When TiCoFe4 (F-43m) is calculated with r2SCAN meta-GGA (remark: doubtful), the cell volume per atom is 12.6 Å^3/atom.

When HfSTe (F-43m) is calculated with GGA-PBEsol, the cell volume per atom is 26.7 Å^3/atom.

We ran GGA-PBEsol on Mn3Pt5 (P2/m) (+1% (001) biaxial strain) and found that its cell volume per atom is 14.4 Å^3/atom.

We ran optB88-vdW on RuPtNi4Si6 (Pmm2) and found that its cell volume per atom is 12.7 Å^3/atom.

When Hf2Ni3CuAl2 (P3m1) is calculated with SevenNet-0 (machine-learned potential), the cell volume per atom is 14.7 Å^3/atom.

In the lab, unstrained AgAuCl4 (C2/c) shows a volume of 24.88 Å³/atom (diffraction). When AgAuCl4 (C2/m) (uniaxial strain ∥ [001]: +4.5%) is calculated with HSE06+D3, the cell volume per atom is 28.4 Å^3/atom.

We ran PET-OMat-S (machine-learned potential) on Al8N2P4SbAs (Fmm2) (uniaxial strain ∥ [001]: +3%) and found that its cell volume per atom is 19.0 Å^3/atom.

We ran r2SCAN meta-GGA on Nb6W5Ni (Immm) and found that its cell volume per atom is 16.5 Å^3/atom.

We ran PET-OMAD-S (machine-learned potential) on SnC (P-4m2) and found that its cell volume per atom is 17.5 Å^3/atom.

When NiAuAgIn (F-43m) is calculated with GGA-PBEsol, the cell volume per atom is 16.0 Å^3/atom.

In the lab, C6H2B2Cl2O4 (P-1) at ambient pressure shows a volume of 13.04 Å³/atom (100 K, diffraction). We ran DFT-LDA on C6H2B2Cl2O4 (P-1) (at 6 GPa) and found that its cell volume per atom is 9.7 Å^3/atom.

We ran HSE06 hybrid DFT on KBe2F5 (C2) (+1% uniaxial strain along [001]) and found that its cell volume per atom is 13.9 Å^3/atom.

When SnHfMoS6 (P3m1) (at 6 GPa) is calculated with r2SCAN+rVV10, the cell volume per atom is 18.8 Å^3/atom.

When Mg2TiO4 (Imma) (P = 16 GPa) is calculated with MACE-MPA-0 (machine-learned potential), the cell volume per atom is 10.0 Å^3/atom.

We ran r2SCAN meta-GGA on LaBi2O4Cl (P4/mmm) (+1% (001) biaxial strain) and found that its cell volume per atom is 18.1 Å^3/atom.

When unstrained CuMnO2 (C2/m) is measured, the volume is 11.38 Å³/atom (diffraction). We ran GGA-PBEsol on CuMnO2 (P-1) (-0.5% uniaxial strain along [100]) and found that its cell volume per atom is 11.1 Å^3/atom.

We ran rMS-RPBEl on CaPdP (P63/mmc) (+1% biaxial strain in the (10-10) plane) and found that its cell volume per atom is 20.7 Å^3/atom.

When La6CoSn2 (P-62m) is calculated with PET-OMat-S (machine-learned potential), the cell volume per atom is 30.8 Å^3/atom.

Experiment gives unstrained Ti (P63/mmc) a volume of 17.64 Å³/atom (diffraction). We ran PET-OMat-S (machine-learned potential) on α-Ti (P63/mmc) (-0.5% (11-20) biaxial strain) and found that its cell volume per atom is 17.2 Å^3/atom.

We ran r2SCAN meta-GGA on BeHg2Se2Te (P3m1) and found that its cell volume per atom is 27.1 Å^3/atom.

We ran rev-vdW-DF2 on MnV2S6 (C2/m) and found that its cell volume per atom is 16.8 Å^3/atom.

As measured, Bi2O3 (P-421c) has a volume of 16.88 Å³/atom (diffraction). We ran r2SCAN meta-GGA on HP-Bi2O3 and found that its cell volume per atom is 16.0 Å^3/atom.

When NiV2Si2 (P4/mbm) is calculated with GGA-PBEsol, the cell volume per atom is 12.3 Å^3/atom.

When Pb2Sb2S3Po2 (P-3m1) is calculated with rev-vdW-DF2, the cell volume per atom is 29.1 Å^3/atom.